DFT results

Q: What does r2SCAN meta-GGA give for trigonal Nb₂In₄O₇ in P-3m1, #164?
A: The electron effective mass m* is 0.44 m0.

Q: What does HSE06 hybrid DFT give for cubic AlBa₂SbO₆ in Fm-3m, #225?
A: The magnetic moment is 0.00 Bohr magnetons per atom.

Q: What does r2SCAN+rVV10 give for tetragonal AgCsF₄ in I4/mcm, #140?
A: The average volume per atom is 19.5 Å³/atom.

Q: What does r2SCAN meta-GGA give for monoclinic Al₇Cu₇Pt₂ in C2/m, #12?
A: The crystal density is 7.55 g/cm³, the signed distance to the hull of all other phases (positive above) is 100 meV/atom, the E_coh per atom is 4.39 eV atom⁻¹ and the D(EF) is 0.24 per eV per atom.

Q: What does r2SCAN+rVV10 give for AgIF4 in I4/mcm?
A: The average volume per atom is 16.1 Å³/atom.

Q: What does r2SCAN meta-GGA give for Lu2B2N in R-3m?
A: The crystal density is 10.71 g/cm³, the signed distance to the hull of all other phases (positive above) is 53 meV/atom, the E_coh per atom is 6.40 eV atom⁻¹ and the D(EF) is 0.21 per eV per atom.

Task: estimate the r2SCAN+rVV10 result for cubic AlOsNaH₆ in F-43m, #216.
Answer: ΔHf -0.16 eV atom⁻¹

Q: What does r2SCAN, of the electrons alone, at long wavelengths give for tetragonal TiK₂OF₄ in P4mm, #99?
A: The optical anisotropy Δn is 0.273 and the refractive index is 1.544.

Q: What does r2SCAN meta-GGA give for monoclinic Ti₃Ba₈SiS₁₆ in Pm, #6?
A: The average volume per atom is 27.6 Å³/atom.

Task: estimate the Boltzmann equation in r2SCAN result for O3-RhNaO₂ (temperature: 300, grain: 20).
Answer: mean κ_lat at T = 300 K obtained by solving the phonon Boltzmann equation with r2SCAN force constants 40.08 W/(m K), lattice thermal conductivity along the least conductive direction at 300 K (BTE, r2SCAN) 9.34 W/(m K), ratio of κL in the most conductive direction to that in the least conductive at 300 K (Boltzmann transport, r²SCAN) 5.94, mean ratio of phonon line width to phonon frequency at 300 K (DFT-BTE, r2SCAN) 1.0 %, fraction of the phonon thermal conductivity carried by interband tunneling at 300 K (r2SCAN BTE) 0.0 % and r2SCAN κph at 300 K for a crystallite size of 20 nm 11.3 W/(m K)

Q: What does r2SCAN+U give for rhombohedral AlNiF₆ in R-3, #148?
A: The magnetic moment is 0.00 Bohr magnetons per atom.

Task: estimate the r2SCAN meta-GGA result for spinel Ti₂CuS₄.
Answer: average volume per atom 17.8 Å³/atom
In experiments on it, the volume is 17.89 Å³/atom (293 K, diffraction).

Q: What does r2SCAN+rVV10 give for tetragonal KBr₂Cl in P4/nmm, #129?
A: The average volume per atom is 34.8 Å³/atom.

Q: What does r2SCAN+rVV10 give for monoclinic TaTlOI₄ in C2, #5?
A: The average volume per atom is 31.9 Å³/atom.

Q: What does PBEsol, for the best-conducting or the mean polarisation give for Ca2Pd in Pnma (wavelength: 633, thickness: 10)?
A: The lowest plasmon energy for the most conductive or the average polarisation is 9.05 eV.

Q: What does r2SCAN meta-GGA give for triclinic W₃O₁₂B₂ in P1, #1?
A: The average volume per atom is 14.6 Å³/atom.

Task: estimate the a learned potential, quasi-harmonic to first order, on a structure that the potential relaxed and DFT didn't result for orthorhombic Ir₃La₂Ge₄ in Cmcm, #63.
Answer: MLIP-predicted CLTE at T = 300 K, averaged over the three axes 8.0 ppm/K, average coefficient of linear thermal expansion between 300 and 1000 K from a machine-learned interatomic potential 8.3 ppm/K, thermodynamic Grüneisen parameter at 300 K computed with a machine-learned interatomic potential 1.66, thermal pressure coefficient αK_T at 300 K (MLIP) 3.40 MPa/K, axial thermal expansivity along a at T = 300 K using a machine-learned force field 9.7 ppm/K and αb (300 K, MLIP) 6.4 ppm/K

Q: What does GGA-PBEsol give for rhombohedral YLuSb₂ in R-3m, #166?
A: The electron-phonon resistivity at 300 K is 17.2 μΩ cm.

Task: estimate the r2SCAN+rVV10 result for monoclinic SbAsO₃ in P2₁/c, #14.
Answer: average volume per atom 16.8 Å³/atom
Experiment gives it a volume of 16.33 Å³/atom (diffraction).

Task: estimate the HSE06 hybrid DFT result for Sr2GeSe4 in Ama2.
Answer: calculated direct band gap 2.75 eV
When Sr2GeSe4 (Ama2) is measured, the band gap is 2.0 eV (optical).

Q: What does r2SCAN meta-GGA give for tetragonal InAuBe₂Te₄ in I-4, #82?
A: The magnetic moment is 0.00 Bohr magnetons per atom.

Q: What does r2SCAN+rVV10 give for monoclinic NbCl₄ in C2/m, #12?
A: The crystal density is 3.21 g/cm³, the signed distance to the hull of all other phases (positive above) is -16 meV/atom and the E_coh per atom is 4.02 eV atom⁻¹.
Experimentally, it has a density of 3.23 g/cm³.

Task: estimate the r2SCAN+rVV10 result for monoclinic Al₂YAsSe₆ in Pc, #7.
Answer: magnetic moment 0.00 Bohr magnetons per atom

Task: estimate the vdW-DF-cx result for hexagonal TaTlS₂ in P-6m2, #187.
Answer: ΔHf -0.93 eV atom⁻¹